{"formula": "MgTl2SiTe4", "sg": "I-42m", "case": "+3% uniaxial strain along [100]", "xc": "HSE06", "calculated min. direct gap [eV]": 1.211, "energy relative to the unstrained structure [meV/atom]": 2.036, "uniaxial stress (tension positive) [GPa]": 0.649}
{"formula": "high-temperature Ru₂Ge₃", "xc": "MN12-SX", "calculated min. direct gap [eV]": 1.194, "experimental value": "band gap = 0.34 eV (high-temperature, thermal gap)"}
{"formula": "Ca₃AsIBr₂", "sg": "P4/mmm", "xc": "DSH", "calculated min. direct gap [eV]": 2.978}
{"formula": "ordered Cd₀.₅Mg₀.₅Se", "sg": "Pmc2₁", "xc": "HSE12s", "calculated min. direct gap [eV]": 2.614}
{"formula": "SiO₂", "sg": "I4/m", "xc": "LDA", "calculated min. direct gap [eV]": 6.527, "experimental value": "SiO2 (P42/mnm): optical gap = 8.75 eV (single crystal, 290 K, optical absorption threshold)"}
{"formula": "AgAlS₂", "sg": "R3̄m", "case": "-1.2% uniaxial strain along [1-100]", "xc": "HLE17", "calculated min. direct gap [eV]": 2.647, "experimental value": "unstrained AgAlS2 (I-42d): band gap = 3.13 eV (single crystal, room-temperature gap)"}
{"formula": "MgTe", "sg": "F4̄3m", "xc": "HSE06", "calculated min. direct gap [eV]": 3.261, "experimental value": "band gap = 3.6 eV"}
{"formula": "SnSi7", "sg": "Amm2", "xc": "HSE06", "calculated min. direct gap [eV]": 0.844}
{"formula": "Mg₂Zn₄S₃Te₃", "sg": "P3m1", "case": "on the lattice of Cd2Zn4S3Te3", "xc": "LAK", "calculated min. direct gap [eV]": 1.077}
{"formula": "ScGe₂NbO₈", "sg": "I4̄m2", "xc": "DD-RSH-CAM", "calculated min. direct gap [eV]": 6.323}
{"formula": "2H-YCuO₂", "sg": "P6₃/mmc", "case": "at 10 GPa", "xc": "PBE0", "calculated min. direct gap [eV]": 4.947}
{"formula": "In₃PSb₂", "sg": "Imm2", "xc": "PBE0-1/3+SOC", "calculated min. direct gap [eV]": 1.288}
{"formula": "Mg₂Pb₃S₃Se₂", "sg": "R3̄m", "case": "+1% biaxial strain in the (10-10) plane", "xc": "r2SCAN+rVV10+SOC", "calculated min. direct gap [eV]": 0.869}
{"formula": "Sr4PBiO", "sg": "I4mm", "xc": "HISS", "calculated min. direct gap [eV]": 1.978}
{"formula": "pyrite-type SiN₂", "xc": "HSE06", "calculated min. direct gap [eV]": 7.334}
{"formula": "chalcopyrite AgGaS2", "sg": "I-42d", "xc": "SCAN+rVV10", "calculated min. direct gap [eV]": 1.451, "experimental value": "band gap = 2.7 eV (300 K, thermal gap)"}
{"formula": "B₂NP", "sg": "Pmn2₁", "xc": "evGW0@r2SCAN", "calculated min. direct gap [eV]": 1.753}
{"formula": "K2CaTa2O7", "sg": "I4/mmm", "xc": "LDA", "calculated min. direct gap [eV]": 2.393}
{"formula": "CsI2", "sg": "C2/m", "case": "-1% biaxial strain in the (100) plane", "xc": "r²SCAN", "calculated min. direct gap [eV]": 1.870}
{"formula": "Ba₄Bi₂O", "sg": "I4mm", "case": "on the lattice of Sr4Bi2O", "xc": "HSE06", "calculated min. direct gap [eV]": 0.733}
{"formula": "1:2 ordered perovskite Ba₃CaTa₂O₉", "xc": "HSE06", "calculated min. direct gap [eV]": 5.054}
{"formula": "CsScSeTe", "sg": "R3m", "xc": "GW (G0W0 from HSE06)", "calculated min. direct gap [eV]": 2.546}
{"formula": "ordered AlP₀.₇₅As₀.₂₅", "sg": "Amm2", "xc": "PBE0", "calculated min. direct gap [eV]": 2.840}
{"formula": "ScNbO4", "sg": "C2/m", "xc": "HSE06", "calculated min. direct gap [eV]": 5.314, "experimental value": "ScNbO4 (monoclinic wolframite-type, P2/c): band gap = 4.8 eV (powder, UV-vis diffuse reflectance)"}